As measured, unstrained AgInO2 (3-layer polytype, R-3m) has a smallest direct gap of 3.0 eV (powder, diffuse reflectance). When delafossite AgInO2 (+2.4% [1-100] uniaxial strain, lateral dimensions fixed) is calculated with HSEsol, the calculated direct band gap is 2.517 eV, the energy difference ΔE with respect to the unstrained lattice is 4.831 meV atom⁻¹ and the longitudinal stress in uniaxial tension (+) or compression (−) is 4.405 GPa.

We ran r2SCAN+D4+SOC on Ag2GaAlSe4 in I-42m and found that its calculated direct band gap is 0.757 eV.

Experimentally, unstrained SeZn (F-43m) has a band gap of 2.82 eV. We ran HSEsol on SeZn (shear strain of +5.4% between the [110] and [001] directions) and found that its calculated direct band gap is 2.088 eV.

When Ga2S2Te in Cc, #9 (uniaxial strain ∥ [100]: -3%) is calculated with GW (G₀W₀@PBEsol), the calculated direct band gap is 2.718 eV.

When YGaAl2N4 in Pmm2 (+3.6% uniaxial strain along [010]) is calculated with DD-r2SCANH, the calculated direct band gap is 4.038 eV.

We ran LDA on HgMg2SSe2 in P3m1, #156 and found that its calculated direct band gap is 0.589 eV.

When As2PbTe4 in R-3m, #166 is calculated with HSEsol, the calculated direct band gap is 0.862 eV.

We ran HSE06 on S8Sn3Ti in R-3m, #166 and found that its calculated direct band gap is 1.489 eV.

When HfS4Se2Sn2 in P-3m1, #164 is calculated with HSE06, the calculated direct band gap is 2.018 eV.

Measurements on MgO2 (Pa-3) find an optical gap of 4.41 eV (nanostructure, UV-Vis absorption). We ran HSE06 on MgO2 in Pa-3 and found that its calculated direct band gap is 6.690 eV.

When CuKMgS2 in P2/c, #13 is calculated with HISS, the calculated direct band gap is 4.300 eV.

When ILaLiN in R3m, #160 is calculated with r2SCAN0, the calculated direct band gap is 4.064 eV.